Computed values

Calculations on FeMg2 intermetallic in Cmcm with DFT (PBEsol) yield a formation energy per atom of 0.24 eV/atom.
Calculations on Cd7S2Se3Te2 in R3m with DFT (PBEsol) yield a single-crystal elastic constant C44 of 12.81 GPa, a Poisson's ratio (Voigt–Reuss–Hill average) of 0.364, a polycrystalline longitudinal sound velocity of 3.549 km/s, a transverse sound velocity vt of the polycrystalline aggregate of 1.643 km/s and an elastic-constant Debye temperature TD of 179.9 K.
With HSE06+D3(BJ), we obtain for Sn5GeAs6 in Cm (remark: doubtful: it includes the strain energy of another functional's geometry) a mixing energy relative to GeAs and SnAs in the C2/m structure of 8.145 meV/atom.
With r2SCAN meta-GGA, we obtain for trirutile-type MgTa2O6 (uniaxial [110] strain of +0.8%) an E_strain of 0.840 meV/atom and a uniaxial stress (tension positive) of 2.935 GPa.
Calculations on Ba2SeH2 in P-3m1 with DFT-LDA yield a wavenumber of the lowest-lying optical phonon at the Brillouin zone centre (negative if imaginary) of 74.08 cm⁻¹.
With DFT (PBEsol), we obtain for RbZnP in P-6m2 an electron band mass of 0.14 m₀.
With DFT-LDA, we obtain for AsSeCl in P3m1 (under 1 GPa) a wavenumber of the lowest-lying optical phonon at the Brillouin zone centre (negative if imaginary) of 124.2 cm⁻¹.
With MACE-MPA-0+D3(BJ) (machine-learned potential), we obtain for ordered ZnS0.25Se0.5Te0.25 in Pmm2 an average volume per atom of 23.3 Å³ per atom.
With r2SCAN meta-GGA, we obtain for Hg6S2Se3Te in P3m1 a crystallographic density Dx of 7.704 g/cm^3, a mean NN distance of 2.637 angstrom, a unit cell dimension a of 4.354 angstrom, a c of 21.43 angstrom and a ⟨d⟩ from the Hg site to its 4 NNs of 2.673 angstrom.
With PET-OMat-S+D3(BJ) (machine-learned potential), we obtain for In4NSbPAs in Cm (+1.5% uniaxial strain along [010], other dimensions held) an E_strain of 1.422 meV/atom and a uniaxial stress (tension positive) of 1.214 GPa.
Calculations on ordered Na0.25Li0.75Br in Pm-3m with DFT (PBEsol) yield a bulk modulus of 27 GPa.
With DFT (PBEsol), we obtain for ordered Mg0.25Cd0.75 in I4/mmm (fixed MgAg3 cell) a phonon-limited in-plane resistivity ρab at 300 K of 3.256 micro-ohm cm, a 300 K lattice-scattering resistivity along c of 3.438 micro-ohm cm, an electron-phonon coupling strength λ of 0.225 and a conduction-electron mean free path at 300 K of 27.43 nm. In experiments on unstrained Mg0.25Cd0.75 (ordered hcp, P63/mmc), the electron–phonon coupling constant is 0.33 (approximate, from point-contact EPI function, point-contact spectroscopy).
With r²SCAN+D3(BJ), we obtain for Mg3AlGaSe6 in R3m (+1.5% uniaxial strain along [1-100]) a calculated minimum direct energy gap of 0.232 eV.
Calculations on Cs2InCl5 (cesium indium chloride) in I4mm with r2SCAN meta-GGA yield an electron band mass of 0.67 m₀.
Calculations on Nb2O3 (niobium oxide) in C2/c with SCAN yield a D(E) averaged from about 0.2 eV below to about 0.2 eV above EF of 0.255 states/eV per atom.
Calculations on KBaAs (potassium barium arsenide) in P63/mmc with PET-OMat-S (machine-learned potential) yield a bulk modulus of 25 GPa.
Calculations on Sr2CN2ClBr in Cm with optB88-vdW yield a formation energy per atom of -1.77 eV/atom.
With r2SCAN meta-GGA, we obtain for V2CGe in R3m a D(E) averaged from about 0.2 eV below to about 0.2 eV above EF of 0.646 states/eV per atom, an average electron speed at the Fermi level of 2.945 10⁵ m/s, a direction-averaged Drude plasma frequency of 3.951 eV, an ωp (basal plane) of 4.276 eV, an unscreened plasma frequency along c of 3.204 eV and a bulk resistivity × MFP, directional mean of 12.69 10⁻¹⁶ Ω m².
With rMGGAC, we obtain for Co2ZnSn intermetallic in Fm-3m (ε_biax = +1.6% in the (110) plane) (remark: doubtful: the run may have ended in a false, metastable or unconverged electronic or spin state) a total magnetic moment per atom of 0.31 μB/atom.
Calculations on BaMg2O3 in Immm with r²SCAN+D3(BJ) yield a wavenumber of the lowest-lying optical phonon at the Brillouin zone centre (negative if imaginary) of 114.9 cm⁻¹, an average ε∞ of 3.542 and a polarization-averaged long-wavelength refractive index of 1.882.
Calculations on ordered Sr0.5Ca0.5Au in Amm2 with DFT-LDA yield a formation energy per atom of -0.75 eV/atom.
Calculations on ordered Mo0.5W0.5N2 in Pmm2 with HSE06 hybrid DFT yield a mixing energy relative to MoN2 and WN2 in the P-6m2 structure of -2.322 meV/atom.
With DFT (PBEsol), we obtain for NaCl-type NaBr a Hill-averaged shear modulus GH of 12.18 GPa, a VRH Young's modulus of 30.76 GPa, a single-crystal elastic constant C11 of 45.94 GPa, a single-crystal elastic constant C12 of 9.51 GPa, a single-crystal elastic constant C44 of 9.25 GPa and a Poisson's ratio (Voigt–Reuss–Hill average) of 0.263. In experiments on it, the shear modulus is 11.58 GPa (NaCl structure, polycrystal, 298 K, Voigt-Reuss-Hill average of single-crystal constants, from single-crystal elastic constants), the Young's modulus is 30 GPa (polycrystal, 298 K), the C11 is 38.7 GPa (rock-salt, single crystal, 293 K), the C12 is 10.01 GPa (300 K), the C44 is 9.7 GPa (rock-salt, single crystal, 293 K) and the Poisson's ratio is 0.26 (cubic, 293 K, polycrystal average from single-crystal data).
With DFT (PBEsol), we obtain for MgLu2CoO6 (magnesium lutetium cobalt oxide) in R-3 a calculated electronic band gap of 0.00 eV.